Computed values

C₁₂H₁₉NOZn (space group P1̄) by r²SCAN+rVV10 => band-gap shift per unit pressure -47.5 meV/GPa, computed band gap volume deformation potential 0.57 eV, computed V(∂E_g^dir/∂V) 0.38 eV, K 12.0 GPa
C26H32N2NiO2S4 (space group P-1) by r²SCAN+rVV10 => band-gap shift per unit pressure -15.7 meV/GPa, computed band gap volume deformation potential 0.17 eV, computed V(∂E_g^dir/∂V) 0.14 eV, K 10.6 GPa
Cs₃La(N₃)₆ (space group P1̄) by r²SCAN => band-gap shift per unit pressure 60.3 meV/GPa, computed band gap volume deformation potential -1.32 eV, computed V(∂E_g^dir/∂V) -1.59 eV, K 21.9 GPa
Y₃AuS₆ (space group P1̄) by r²SCAN => band-gap shift per unit pressure 30.1 meV/GPa, computed band gap volume deformation potential -2.08 eV, computed V(∂E_g^dir/∂V) -0.58 eV, K 69.3 GPa
Ag₃Sc₃HfTe₈ (space group R3̄m) by r²SCAN+rVV10 => band-gap shift per unit pressure -58.2 meV/GPa, computed band gap volume deformation potential 2.93 eV, computed V(∂E_g^dir/∂V) 2.49 eV, K 50.3 GPa
CrNbO4 (space group Pbcn) by r²SCAN+U => band-gap shift per unit pressure -0.8 meV/GPa, computed band gap volume deformation potential 0.20 eV, computed V(∂E_g^dir/∂V) 0.21 eV, volume scaling exponent of the magnetic moment 0.25, K 244 GPa [observed: CrNbO4 (alloy, P42/mnm): bulk modulus = 180 GPa]
monoclinic Li₂ZrF₆ (space group P2₁/c) by r²SCAN => band-gap shift per unit pressure 4.5 meV/GPa, computed band gap volume deformation potential -0.29 eV, computed V(∂E_g^dir/∂V) -0.64 eV, K 65.0 GPa
cyanochroite (K₂Cu(SO₄)₂·6H₂O) by r²SCAN => band-gap shift per unit pressure -65.5 meV/GPa, computed band gap volume deformation potential 1.76 eV, computed V(∂E_g^dir/∂V) 1.75 eV, K 26.9 GPa